Simulation summary

When monoclinic TiPtCo2 intermetallic [P21/m] is calculated with DFT-PBEsol, the theoretical band gap is 0.00 eV.
We ran PET-OMAD-S (machine-learned potential) on rhombohedral LaSn2BiO6 (lanthanum tin bismuth oxide) [R-3] ([11-20] axis strained uniaxially by +1.5%) and found that its volume is 16.2 Å³/atom.
Experiment gives O2Si (P6222) a volume of 13.23 Å³/atom (diffraction). When β-quartz O2Si is calculated with rigid-ion Morse (force field), the volume is 13.8 Å³/atom.
When orthorhombic C2H6Cl5SeTa [Cmc21] (biaxially strained by -2% in the (001) plane) is calculated with HSE06+D3 (remark: doubtful), the mean electron effective mass is 4.78 m_e.
When Cu2NiSn [P4/mmm] (-4.5% uniaxial strain along [110], other dimensions held) is calculated with DFT-PBEsol, the lowest optical phonon at the zone centre (negative if imaginary) is 128.8 cm⁻¹.
We ran PET-OMat-S (machine-learned potential) on Ga3Al2P4Sb [Cm] and found that its lowest optical phonon at the zone centre (negative if imaginary) is 58.79 cm⁻¹.
When tetragonal HfNi2Al5 intermetallic [I4/mmm] (biaxially strained by -1.5% in the (001) plane) is calculated with DFT-r2SCAN, the lattice constant a is 3.919 Å, the lattice constant c is 14.56 Å, the density is 6.397 g/cm³, the mean distance to the nearest neighbour is 2.490 Å, the shortest distance from Ni to its first shell of neighbours is 2.396 Å and the longest distance from Ni to its first shell of neighbours is 2.782 Å.
We ran vdW-DF2 on trigonal Ti2PdNi3Al2 intermetallic [P3m1] ([1-100] axis strained uniaxially by +2%) and found that its density of states within about 0.2 eV of the Fermi level is 0.757 states/eV per atom.
We ran DFT-r2SCAN on trigonal Ba3Ta2CrO9 (barium tantalum chromium oxide) [P-3m1] ([0001] axis strained uniaxially by +2%) and found that its mean transverse strain is -0.490 %.
When tetragonal BGa3P4 [I-42m] (I-42m atomic arrangement) is calculated with DFT-HSE06, the theoretical band gap is 1.91 eV.
When cubic Co7Al intermetallic [Fm-3m] is calculated with DFT (LDA), the theoretical band gap is 0.00 eV.
When tetragonal CoPt6Sn intermetallic [P4/mmm] (biaxially strained by +2% in the (001) plane) is calculated with DFT-HSE06, the net magnetic moment is 0.53 μB/atom.
As measured, unstrained InTe (Fm-3m) has a volume of 29.22 Å³/atom (diffraction). We ran PET-OMAD-S (machine-learned potential) on rock-salt InTe ([111] axis strained uniaxially by +1.2%) and found that its volume is 29.1 Å³/atom.
When monoclinic HfS3SeTa [Cm] is calculated with HSE06+D3(BJ) (remark: doubtful: it includes the strain energy of another functional's geometry), the formation energy is -1.41 eV/atom.
When AsS (realgar, P21/c) at ambient pressure is measured, the band gap is 2.5 eV. We ran PBEsol+D3(BJ) on monoclinic AsS [C2/c] (P = 3 GPa) and found that its theoretical band gap is 1.21 eV.
We ran GLLB-SC on NaNbO3 [P4mm] (+1.8% shear strain between [001] and [110]) (remark: doubtful) and found that its mean electron effective mass is 0.60 m_e.
In experiments on F2Mg (P42/mnm), the band gap is 12.0 eV. We ran QSGW on rutile F2Mg and found that its theoretical smallest direct gap is 13.78 eV.
When cubic Cu3PTe4 [P-43m] is calculated with DFT-HSE06 (remark: doubtful: it includes the strain energy of another functional's geometry), the formation energy is -0.06 eV/atom.
We ran DFT-PBEsol on tetragonal Sc3CoPt2 intermetallic [P4/mmm] (P = 8 GPa) and found that its lattice constant a is 3.174 Å, its lattice constant c is 9.327 Å, its density is 10.32 g/cm³, its mean distance to the nearest neighbour is 2.715 Å, its shortest distance from Co to its first shell of neighbours is 2.674 Å and its longest distance from Co to its first shell of neighbours is 2.674 Å.
When rhombohedral Y4PdNi2Zn intermetallic [R-3m] is calculated with MACE-MPA-0 (machine-learned potential), the lowest optical phonon at the zone centre (negative if imaginary) is 55.03 cm⁻¹.
When rhombohedral Cd4STe3 [R3m] is calculated with DFT-HSE06, the theoretical smallest direct gap is 1.097 eV.
When pyrochlore Bi2O7Sn2 (biaxially strained by +2% in the (110) plane, cell otherwise fixed) is calculated with DFT-HSE06, the mean distance to the nearest neighbour is 2.147 Å, the shortest distance from Bi to its first shell of neighbours is 2.322 Å and the longest distance from Bi to its first shell of neighbours is 2.653 Å.
We ran DFT-r2SCAN on tetragonal Sc5InN6 (scandium indium nitride) [P4/mmm] (biaxially strained by -3% in the (001) plane) and found that its energy relative to the unstrained cell is 32.78 meV/atom and its mean in-plane stress, positive in tension is -15.82 GPa.
We ran r2SCAN+D3(BJ) on Ga2SeS [Cm] and found that its mean distance from the Ga site to its 4 nearest neighbours is 2.419 Å.